Calculated properties

DFT (r2SCAN) gives the lutetium nickel rhodium boride LuNi<sub>2</sub>RhB<sub>2</sub> (Imma, orthorhombic) a magnetization M of 0.0 μB per atom.
DFT (r2SCAN) gives NaCrTiO4 (P2/c) a magnetization M of 0.0 μB per atom.
HSE06+D3 gives As<sub>2</sub>O<sub>3</sub> (arsenic trioxide) (R3m, rhombohedral) a magnetization M of 0.0 μB per atom.
Experiment gives SmScGe (I4/mmm) a saturation moment per atom of 0.06667 μB (approximate). DFT (PBE) predicts that the samarium scandium germanide SmScGe (I4/mmm, tetragonal) (remark: 4f moments left out) has a magnetization M of 0.2 μB per atom.
hybrid DFT (HSE06) predicts that the strontium niobium oxide Sr<sub>3</sub>Nb<sub>2</sub>O<sub>8</sub> (R-3m, rhombohedral) has a magnetization M of 0.0 μB per atom.
DFT (r2SCAN) predicts that the sodium cobalt iron oxide NaCoFeO<sub>3</sub> (Cc, monoclinic) has a magnetization M of 0.0 μB per atom.
DFT (PBE) predicts that Ba<sub>3</sub>ClI<sub>5</sub> (C2/m, monoclinic) has a magnetization M of 0.0 μB per atom.
r2SCAN+rVV10 predicts that HgS (mercury sulfide) (C2/c, monoclinic) has a magnetization M of 0.0 μB per atom.
r2SCAN+U gives the mercury chromium oxide Hg<sub>2</sub>CrO<sub>4</sub> (Fd-3m, cubic) a magnetization M of 0.0 μB per atom.
DFT (r2SCAN) gives intermetallic HfFe<sub>5</sub> (P6<sub>3</sub>mc, hexagonal) a magnetization M of 2.0 μB per atom.
DFT (r2SCAN) predicts that the sodium palladium gallium oxide NaPd<sub>2</sub>GaO<sub>6</sub> (Cmcm, orthorhombic) has a magnetization M of 0.0 μB per atom.
DFT (r2SCAN) gives the sodium manganese zinc arsenide NaMn<sub>3</sub>ZnAs<sub>3</sub> (R-3m, rhombohedral) (remark: the magnetic order is undecided) a magnetization M of 0.0 μB per atom.
DFT (r2SCAN) gives the hafnium antimonide HfSb (P2<sub>1</sub>3, cubic) a magnetization M of 0.0 μB per atom.
DFT (r2SCAN) predicts that Cs2BeTi3O8 (P-4m2) has a magnetization M of 0.0 μB per atom.
DFT (r2SCAN) gives the bismuth oxide Bi<sub>4</sub>O<sub>7</sub> (P-1, triclinic) a magnetization M of 0.0 μB per atom.
PBE0 gives CsWF<sub>7</sub> (cesium heptafluorotungstate(VI)) (R3m, rhombohedral) a magnetization M of 0.0 μB per atom.
DFT (r2SCAN) predicts that BrCr<sub>2</sub>SeTe (Pnma, orthorhombic) (remark: the magnetic order is undecided) has a magnetization M of 1.4 μB per atom.
DFT (r2SCAN) gives the indium gallium sulfide In<sub>3</sub>GaS<sub>4</sub> (P2<sub>1</sub>/m, monoclinic) a magnetization M of 0.0 μB per atom.
HSEsol gives MgP<sub>2</sub>Se<sub>6</sub>Sr (P-31c, trigonal) a magnetization M of 0.0 μB per atom.
DFT (r2SCAN) gives the radium scandium tantalum oxide Ra<sub>2</sub>ScTaO<sub>6</sub> (Fm-3m, cubic) a magnetization M of 0.0 μB per atom.
r2SCAN+rVV10 gives PtBr<sub>2</sub> (platinum(II) bromide) (P2<sub>1</sub>/c, monoclinic) a magnetization M of 0.0 μB per atom.
HSE06+D3 gives BiCdClO<sub>2</sub> (P4mm, tetragonal) a magnetization M of 0.0 μB per atom.
DFT (r2SCAN) gives ClCu<sub>3</sub>O<sub>5</sub>V (Cm, monoclinic) a magnetization M of 0.0 μB per atom.
r2SCAN+rVV10 gives CCl<sub>2</sub>W<sub>2</sub> (P-3m1, trigonal) a magnetization M of 0.0 μB per atom.
DFT (r2SCAN) predicts that the erbium palladium phosphide Er<sub>3</sub>Pd<sub>7</sub>P<sub>4</sub> (C2/m, monoclinic) (remark: 4f moments left out) has a magnetization M of 0.0 μB per atom.
r2SCAN+rVV10 predicts that the rubidium cadmium arsenide RbCdAs (P6<sub>3</sub>/mmc, hexagonal) has a magnetization M of 0.0 μB per atom.
DFT (r2SCAN) predicts that the cesium neptunium oxide Cs<sub>2</sub>Np<sub>3</sub>O<sub>11</sub> (P4mm, tetragonal) has a magnetization M of 0.0 μB per atom.
DFT (r2SCAN) gives the strontium manganese iron nitride Sr<sub>8</sub>Mn<sub>2</sub>FeN<sub>8</sub> (C2/m, monoclinic) (remark: the magnetic order is undecided) a magnetization M of 0.2 μB per atom.
r2SCAN+rVV10 predicts that F<sub>16</sub>GeSiTh<sub>2</sub> (Pm, monoclinic) has a magnetization M of 0.0 μB per atom.
DFT (PBE) predicts that SiO<sub>2</sub> (silica) (I-43m, cubic) has a magnetization M of 0.0 μB per atom.
DFT (r2SCAN) gives B<sub>4</sub>F<sub>13</sub>Li (P1, triclinic) a magnetization M of 0.0 μB per atom.
hybrid DFT (HSE06) gives LaTaON<sub>2</sub> (lanthanum tantalum oxynitride) (Ima2, orthorhombic) a magnetization M of 0.0 μB per atom.